tungsten trioxide (Pbcn), uniaxial strain ε = +1.2% along [001]
functional: WC
calculated electronic band gap: 1.36 eV
experiment: unstrained WO3 (monoclinic, P21/c): band gap 2.8 eV

AsAuHfSi (P4/nmm)
functional: DFT-HSE06
calculated electronic band gap: 0.00 eV

tin (C2/m)
functional: DFT (LDA)
calculated electronic band gap: 0.00 eV
experiment: Sn (Fd-3m): band gap 0 eV (at an unstated temperature)

CdI2-type silicon disulfide, pressure: 8 GPa
functional: DFT (LDA)
calculated electronic band gap: 0.58 eV

Cu7Nb (Fm-3m), fixed CrCu7 cell
functional: DFT-r2SCAN
calculated electronic band gap: 0.00 eV

Ga4O12ScY3 (Pm)
functional: DFT-HSE06
calculated electronic band gap: 5.85 eV

YScCu2O4 (P-3m1), -3.6% biaxial strain in the (0001) plane
functional: B3PW91
calculated electronic band gap: 4.12 eV

CdZnS2 (P3m1), +2% biaxial strain in the (0001) plane
functional: DFT-PBEsol
calculated electronic band gap: 1.32 eV

Li2TiF6 (P42/mnm), +2.4% biaxial strain in the (100) plane
functional: rSCAN
remark: doubtful: the cell may not be fully relaxed
calculated electronic band gap: 5.26 eV

Nb8Ti (I4/mmm), ε_biax = -3.6% in the (100) plane, all other strains zero
functional: DFT-HSE06
calculated electronic band gap: 0.00 eV

BaGe2Rh3 (P6/mmm)
functional: HSE12+SOC
calculated electronic band gap: 0.00 eV

Se2Sn2TiZr (P4mm)
functional: PBEsol+DMFT
calculated electronic band gap: 0.00 eV

HInS (Pm), uniaxial strain ε = +2% along [001]
functional: r²SCAN+D4
calculated electronic band gap: 2.00 eV

NS3Sn (R-3), uniaxial strain ε = -1.2% along [11-20]
functional: DFT-HSE06
calculated electronic band gap: 0.00 eV

C6I2N4Se2 (P21/c), pressure: 6 GPa
functional: HISS+SOC
calculated electronic band gap: 0.00 eV

CrMoN4Ru2 (P3m1)
functional: DFT-PBEsol
calculated electronic band gap: 0.00 eV

Pd4PtSe (C2/m)
functional: DFT-PBEsol
calculated electronic band gap: 0.00 eV

AsCu3S3Se (Ama2)
functional: DFT-PBEsol
calculated electronic band gap: 0.00 eV

BiP2Sc3 (P63/mmc), uniaxial strain ε = -1.5% along [0001]
functional: TM
calculated electronic band gap: 0.00 eV

Lu2SbO2 (I4/mmm)
functional: DFT-HSE06
calculated electronic band gap: 0.00 eV

CdPb4SSe4 (I4/m), fixed MgPb4SSe4 cell
functional: DFT-PBEsol
calculated electronic band gap: 0.62 eV

chalcopyrite BCuSe2
functional: evGW0@PBEsol
calculated electronic band gap: 2.12 eV

AgGaTi (P63/mmc), biaxially strained by +0.5% in the (0001) plane
functional: PBEsol+DMFT
calculated electronic band gap: 0.00 eV

Al4V (I4/m)
functional: HSE12s
calculated electronic band gap: 0.00 eV

MoNi7 (P-6m2), -0.5% biaxial strain in the (0001) plane
functional: DFT-HSE06
calculated electronic band gap: 0.00 eV

GePb2Te4 (P21/m)
functional: r²SCAN+SOC
calculated electronic band gap: 0.00 eV

In6S3Se2Te (P3m1), uniaxial strain ε = -1% along [11-20]
functional: optPBE-vdW
calculated electronic band gap: 0.00 eV

ReS6Se2Ta3 (Imm2), biaxially strained by +1.5% in the (010) plane
functional: HISS
calculated electronic band gap: 0.00 eV

AuGaS2 (P42/m)
functional: PBEsol+D3(BJ)
calculated electronic band gap: 2.87 eV

AlFe2Zn (I4/mmm), FM spin arrangement
functional: DFT-r2SCAN
calculated electronic band gap: 0.00 eV

rock salt mercury telluride, pressure: 4 GPa
functional: DFT-HSE06
calculated electronic band gap: 0.00 eV
experiment: HgTe (phase not stated) at ambient pressure: band gap 0.0 eV (zero-gap material)

C16H14IN3Se2 (P1)
functional: r²SCAN+rVV10
calculated electronic band gap: 2.60 eV